Calculated properties

formula	space group	system	functional	remark	mean atomic volume [Å^3/atom]	lab value
LaO₂Y	R3̄m	at p = 3 GPa	DFT (r2SCAN)	-	20	-
AlCGd₃	Pm3̄m	-	hybrid DFT (HSE06)	-	24	-
TaTiZn₄	Pmmm	-	r2SCAN+D3(BJ)	-	15	-
Ba3Ti2Se6	I4/mmm	-	DFT (PBEsol)	-	28	-
SrAgZn2Si2	P-3m1	-	DFT-LDA	-	18	-
B2 iron monoaluminide	-	-	SevenNet-0 (machine-learned potential)	-	12	volume 12.32 Å³/atom (diffraction)
MgMn₂O₃	Immm	-	MACE-MPA-0 (machine-learned potential)	not the ground state	11	-
CHf₃N₃Ti	Pm3̄m	-	PET-OMAD-S (machine-learned potential)	-	11	-
Br₆IrLiRb₂	P3̄m1	under biaxial strain of -2.4% in the (112̄0) plane	DFT (r2SCAN)	-	29	-
O₆STe	R3̄	-	DFT-LDA	-	9	-
AuBaSr	P2/m	-	MS0	-	47	-
Sc2InGaO6	P-3m1	-2% uniaxial strain along [0001]	SG4	-	12	-
Sc3Pd	Immm	-	DFT (PBEsol)	-	20	-
O₈Sc₄Ti	C2/m	under biaxial strain of +1.5% in the (010) plane	DFT (PBEsol)	-	12	-
Mo₄Nb₃Ta₂	P3̄m1	-	DFT (r2SCAN)	-	17	-
YP5	P21/m	-0.8% uniaxial strain along [010]	MACE-MPA-0 (machine-learned potential)	-	21	-
cadmium sulfide (CdS)	I4/m	-	CAM-B3LYP	-	31	CdS (F-43m): volume 24.81 Å³/atom (diffraction)
Ca₂FN₂	C2/c	-	DFT (r2SCAN)	-	15	-
F₆FrOs	R3̄m	under biaxial strain of -1% in the (101̄0) plane	r2SCAN+D3(BJ)-ATM	-	19	-
F₆NiSr	R3̄m	under biaxial strain of -3% in the (112̄0) plane	r2SCAN+rVV10	-	11	unstrained F6NiSr (R-3m): volume 12.02 Å³/atom (diffraction)
YAgO2	C2/m	-	r2SCAN+D3(BJ)-ATM	-	16	-
Ca2Au2AsP	C2/m	-	DFT (PBEsol)	-	21	-
La2GaCoO6	R-3	-	DFT (r2SCAN)	-	11	-
BaO₄	C2/c	-	vdW-DF2	-	15	-